First-principles data

Crystal & Space group & System & Method & Remark & Result & observed \\
\hline
aluminum antimonide (AlSb) & - & - & diffusion Monte Carlo on cohesion (with LDA's fixed nodes) & - & DMC cohesive energy 3.36 eV per atom & cohesive energy 165 kcal/mol (zincblende) \\
Sr2FePdO6 & R-3 & - & r2SCAN & - & incompressibility 164 GPa & - \\
GdBiO3 & R-3 & - & HSE06 & - & calculated E$_g$^dir 3.89 eV & GdBiO3 (fluorite-type cubic, Fm-3m): band gap 2.25 eV (powder, UV-Vis diffuse reflectance) \\
WSrN$_3$ & No. 14 & (0 0 1) surface & r2SCAN & may be polar & specific surface energy 1.07 J m-2 & - \\
SnCu$_3$ & No. 194 & - & r2SCAN & - & enthalpy of formation 0.03 eV per atom & SnCu3 (ε): formation enthalpy -33 kJ/mol, or -0.085 eV/atom (298 K) \\
Cu$_2$AgSbS$_4$ & No. 121 & - & r2SCAN & - & incompressibility 69 GPa & - \\
kalsilite (KAlSiO4) & P63 & - & r2SCAN & - & shear modulus 32 GPa; E 82 GPa & - \\
YNiSn & Pnma & - & PBEsol+DMFT at 600 K with a fixed double counting & - & share of the density of states projected onto magnetic ions at the poorer gap edge in dynamical mean-field theory (0 if there is no gap or a wide band sets it) 0.00 % & - \\
Mn$_2$CuF$_9$ & No. 164 & - & r2SCAN+U & - & calculated bandgap energy 0.00 eV & - \\
Sr3Ir4Si4 & I-43m & - & r2SCAN & - & volume 19.6 Å^3/atom & - \\
Fe2CoAl4 & I4/mmm & - & r2SCAN & - & volume 13.4 Å^3/atom & - \\
barium hexaboride (BaB$_6$) & No. 221 & - & the RPA on the volume (on r2SCAN's orbitals) & - & equilibrium volume V$_0$ within the random phase approximation (RPA) 11.06 Å^3/atom & volume 11.11 Å³/atom (diffraction) \\
BaW2O6(SeO3) & P21 & - & r2SCAN & - & magnetic moment per atom 0.00 μB/atom & - \\
CoNbAs & No. 62 & - & r2SCAN & - & magnetic moment per atom 0.27 μB/atom & - \\
V$_3$GeC & No. 63 & - & r2SCAN & - & magnetic moment per atom 0.00 μB/atom & - \\
alpha-sodium ferrite & - & - & r2SCAN+U & - & shear modulus 81 GPa; E 200 GPa & - \\
Zr$_2$YN$_3$ & No. 139 & (1 1 0) surface & r2SCAN & - & specific surface energy 1.34 J m-2 & - \\
Bi$_6$TeO$_{12}$ & No. 148 & - & r2SCAN & - & incompressibility 70 GPa & - \\
AgIn3Sb2Te2 & P-4m2 & (001) surface & r2SCAN+rVV10 & - & specific surface energy 0.29 J m-2 & - \\
NiZr$_3$O & No. 63 & - & r2SCAN & - & calculated density 7.21 g/cc; formation energy with respect to competing phases -25 meV/atom; atomization energy per atom 6.31 eV per atom; electronic DOS g(E$_F$) 0.63 per eV per atom & - \\
Bi$_4$Sc$_5$Se & No. 166 & - & r2SCAN & - & magnetic moment per atom 0.00 μB/atom & - \\
K2NaAlO3 & C2/m & (11-1) surface & r2SCAN & - & specific surface energy 0.40 J m-2 & - \\
Nd2Zr3O8Br2 & Pbcn & - & r2SCAN+rVV10 & - & enthalpy of formation -3.45 eV per atom & - \\
InPd$_4$Si & No. 62 & (1 1 4) surface & r2SCAN & - & specific surface energy 1.31 J m-2 & - \\